Calculated properties

1. ZrPtGeSi (Pmn21): r²SCAN+SOC mean atomic volume 17.2 A^3/atom
2. CrB-type niobium monoboride, biaxially strained by +3% in the (010) plane: OFR2 mean atomic volume 11.8 A^3/atom [measured: unstrained NbB (Cmcm): volume 11.39 Å³/atom (diffraction)]
3. silicon carbide (SiC) (No. 136), biaxially strained by +1.6% in the (001) plane: PBEsol mean atomic volume 11.1 A^3/atom [measured: unstrained SiC (R3m): volume 10.33 Å³/atom (diffraction)]
4. Al7As3P2Sb2 (No. 160): GFN1-xTB (tight binding) mean atomic volume 22.5 A^3/atom
5. NTi6 (No. 162): optB88-vdW mean atomic volume 15.3 A^3/atom
6. HfO4Sn (No. 65), biaxially strained by -4.5% in the (001) plane: r²SCAN mean atomic volume 11.6 A^3/atom
7. AlCu2Zr (No. 194): MACE-MPA-0 (machine-learned potential) mean atomic volume 15.6 A^3/atom
8. 3R-silver gallium oxide, uniaxial [0001] strain of -1%: r²SCAN mean atomic volume 12.0 A^3/atom [measured: unstrained AgGaO2 (Pna21): volume 13.59 Å³/atom (293 K, diffraction)]
9. wurtzite ZnTe (P63mc): optB88-vdW mean atomic volume 30.1 A^3/atom [measured: volume 27.59 Å³/atom (diffraction)]
10. scheelite-type yttrium orthovanadate: PBEsol mean atomic volume 11.6 A^3/atom [measured: YVO4 (I41/amd): volume 13.28 Å³/atom (diffraction)]
11. CrTa3 (No. 123): BLYP mean atomic volume 17.1 A^3/atom
12. Bi3Hf4Sb3Sn2 (No. 42): PBEsol mean atomic volume 24.3 A^3/atom
13. FeInMn2 (No. 216): HSE06 (remark: not the ground state) mean atomic volume 17.3 A^3/atom
14. Ag2GeTe4Zn (No. 121): r²SCAN mean atomic volume 30.6 A^3/atom
15. Sc3SeO2 (Immm): MACE-MPA-0 (machine-learned potential) mean atomic volume 14.1 A^3/atom
16. Cl2PtS2 (No. 12): r²SCAN+D3(BJ) mean atomic volume 20.7 A^3/atom